formula; space group; case; theory; remark; calculated smallest direct gap [eV]; lab value
SrCdF4; R-3m; -; GW (G0W0@PBEsol); -; 7.514; -
ordered SrZr0.5Ti0.5O3; P4/mmm, tetragonal; -; HSE06; -; 3.982; -
Sc2Ge2Te5; P-3m1, trigonal; -; HSE03; -; 0.960; -
BiGe2SbTe5; P3m1, trigonal; -; HSE03; -; 0.728; -
PtS; P42/mmc; +3.6% shear strain between [110] and [001]; HSE06@PBE; -; 1.587; unstrained PtS (P42/mmc): optical gap = 0.8 eV (300 K, direct)
Tl6NbAsSe8; P-43m, cubic; -; LDA; -; 1.064; -
YScSi2O7; C2, monoclinic; (001) biaxial strain, ε = +1%; HSE06; -; 6.571; -
Ag2InScO4; P-3m1, trigonal; -; GW (G0W0@PBE); -; 2.751; -
MgNb2O6 (magnesium niobate); Cmmm, orthorhombic; -; PBE; -; 2.294; MgNb2O6 (Pbcn): optical gap = 4.2 eV (single crystal, 15 K, optical absorption edge)
GeHfO3; Amm2, orthorhombic; -; PBEsol0; -; 4.952; -
SrAl2HfO6; R32, rhombohedral; at a pressure of 1.5 GPa; HSE06@PBE; -; 5.663; -
AlN; F-43m; -; HSE06; -; 5.731; AlN (F-43m): smallest direct gap = 5.93 eV (film, spectroscopic ellipsometry)
β-Sn3N4; P63/m; -4.5% uniaxial strain along [0001]; LDA; doubtful: the gap is so narrow that the bands may be crossed or inverted; 0.084; unstrained Sn3N4 (γ, spinel, Fd-3m): band gap = 1.6 eV (direct, approximate)
cubic gallium(III) nitride; -; -; GW (G0W0@PBE); -; 2.313; band gap = 3.23 eV (zincblende, 298 K)
SrLa2P2Cl2; Cc; +0.5% biaxial strain in the (001) plane; HSE06@PBE; -; 1.918; -
PbSrTi2O6; Amm2, orthorhombic; lattice parameters set to BaSrTi2O6 values; PBEsol; -; 1.810; -